DFT results

formula	symmetry	experimental value	functional	volume [Å³/atom]
Lu2TiO5	Cmcm	-	r2SCAN+rVV10	13.8
BaAl2O(BO3)2	R32	-	r2SCAN	14.9
Ba2BiIrO6	R-3	-	r2SCAN	15.3
GaTa4Te6Se2	Imm2	-	r2SCAN+rVV10	25.7
YTa3O9	P2_1/m	-	r2SCAN+rVV10	12.2
MnFe	Pm-3m	-	r2SCAN	12.7
HfCoGa	P-62m	-	r2SCAN	15.1
ZrNi2Zn3	P6/mmm	-	r2SCAN	14.0
PZT 50/50	I4mm	-	r2SCAN	13.6
Al5P3Se3	Pmm2	-	HSE06	22.5
LiSnP	P6_3mc	-	r2SCAN	24.5
Nd2Co3Al9	Cmcm	-	PBEsol	15.9
La2CuInSe5	Pnma	volume = 24.26 Å³/atom (295 K, diffraction)	r2SCAN	24.5
CaGeTe2	Pm	-	r2SCAN+rVV10	30.5
Sc3Mg4Al	Im-3m	-	r2SCAN	22.2
Sr8Bi5I	I-4	-	r2SCAN+rVV10	37.1
Zn2NiSeO6	R3	-	r2SCAN+U	10.0
Pr4As3Se	Cmmm	-	r2SCAN	28.1
La3NiGa10	Immm	-	r2SCAN+rVV10	20.2
Nb3Bi	Pm-3n	-	r2SCAN	19.2
Ba3Ca2Si2N6	C2/c	-	r2SCAN	17.2
ordered ZnSe0.25S0.75	Pmn2_1	-	HSEsol	20.0
Th4Co3Sb8	P-4m2	-	r2SCAN+rVV10	24.5
Bi2InO4F	C2/m	-	HSE06	14.1